Compound	Space group	System	Functional	Result	lab value
orthorhombic CsTlCu2Br4	#23	-	PET-MAD-S 1.6+D3(BJ) (machine-learned potential)	shear modulus (Hill average) 4.94 GPa; Young's modulus (Hill average) 13.09 GPa; Poisson's ratio (Hill average) 0.326; longitudinal speed of sound in a polycrystal 1.967 km/s; transverse speed of sound in a polycrystal 0.999 km/s; elastic Debye temperature 104.0 K	-
hexagonal cesium cobalt trichloride (CsCoCl3)	#194	ε_biax = +1.5% in the (0001) plane	r2SCAN	volume 27.9 Å³/atom	unstrained CsCoCl3 (P63/mmc): volume = 27.09 Å³/atom (diffraction)
rhombohedral Ga2Al5Sb7	#160	+2% (0001) biaxial strain, out-of-plane dimension fixed	r2SCAN	hole mass (harmonic mean over directions) 0.142 m_e; energy relative to the unstrained cell 9.565 meV/atom; mean in-plane stress, positive in tension 2.515 GPa	-
trigonal ZrSnPtS6	#163	-	GLLB-SC	electron effective mass 1.13 m_e	-